DFT results

wurtz-stannite AgCd$_2$GaS$_4$; PBEsol; theoretical band gap E$_g$ 1.02 eV; vs observed: band gap = 2.15 eV (300 K)
Mg2Cd3Zn3O8 in P3m1; SevenNet-0 (machine-learned potential); arithmetic mean of the Voigt and Reuss shear moduli 28.27 GPa; Hill-averaged Young's modulus 77.96 GPa; elastic tensor component C$_{11}$ 144.1 GPa; elastic tensor component C$_{12}$ 85.65 GPa; elastic tensor component C$_{13}$ 83.86 GPa; elastic tensor component C$_{33}$ 174.7 GPa
MoRuPt4Si6 in Pm, No. 6; RPBE (remark: doubtful: it includes the strain energy of another functional's geometry); formation enthalpy -0.55 eV atom⁻¹
Lu$_2$Zr$_3$Al$_3$ in No. 38; SevenNet-0 (machine-learned potential) (remark: doubtful: it relaxed to a cell whose proportions differ from the given one's by over 8%); wavenumber of the lowest-lying optical phonon at the Brillouin zone centre (negative if imaginary) 36.69 cm⁻¹
SnSi7C8 in P3m1; MACE-MPA-0 (machine-learned potential) (remark: without LO-TO splitting); maximum zone-center phonon frequency (no LO-TO splitting) 857 cm⁻¹
β-quartz SiO$_2$, (0001) plane strained biaxially by +1.5%; PBE (remark: doubtful); direction-averaged hole mass m$_h$ (harmonic mean) 2.520 m0
GeZr$_2$O$_6$ in No. 5, uniaxially strained by +1.5% along [001], zero transverse strain; PBE; mean nearest-neighbor separation 1.853 Å; min. O–1NN distance 1.774 Å; maximum first-shell bond length around oxygen 1.969 Å
Cu$_2$PbGeSe$_4$ in No. 82; PET-MAD-S 1.6 (machine-learned potential); formation enthalpy -0.26 eV atom⁻¹
CsScMo$_2$O$_8$ in No. 164, uniaxial [1-100] strain of +1%; CHGNet 0.3.0 (machine-learned potential); E$_{strained}$ − E$_{unstrained}$ 0.289 meV per atom; longitudinal stress in uniaxial tension (+) or compression (−) 0.408 GPa
Cu$_2$Se in No. 224; PBE; atomic volume 24.2 Å3/atom; vs observed: Cu2Se (F-43m): volume = 16.60 Å³/atom (diffraction)
Sc2InN3 in Immm; LDA (remark: doubtful); direction-averaged hole mass m$_h$ (harmonic mean) 0.574 m0
InSbSe$_3$ in No. 160, (0001) plane strained biaxially by -0.75%; r²SCAN+D3(BJ) (remark: without LO-TO splitting); maximum zone-center phonon frequency (no LO-TO splitting) 215 cm⁻¹
IrNiSi$_2$ in No. 31, +2.25% [100]/[001] shear strain; r2SCAN; theoretical band gap E$_g$ 0.00 eV
Ba2TiMoO6 in P4/mmm; PBEsol; electronic density of states near the Fermi level (within about 0.2 eV) 0.261 states/eV per atom
MnFePt2Ni4 in C2/m; RPBE (remark: doubtful: it includes the strain energy of another functional's geometry); formation enthalpy -0.21 eV atom⁻¹
ordered CoPtGe$_{0.5}$Si$_{1.5}$ in No. 6; LAK; theoretical band gap E$_g$ 0.00 eV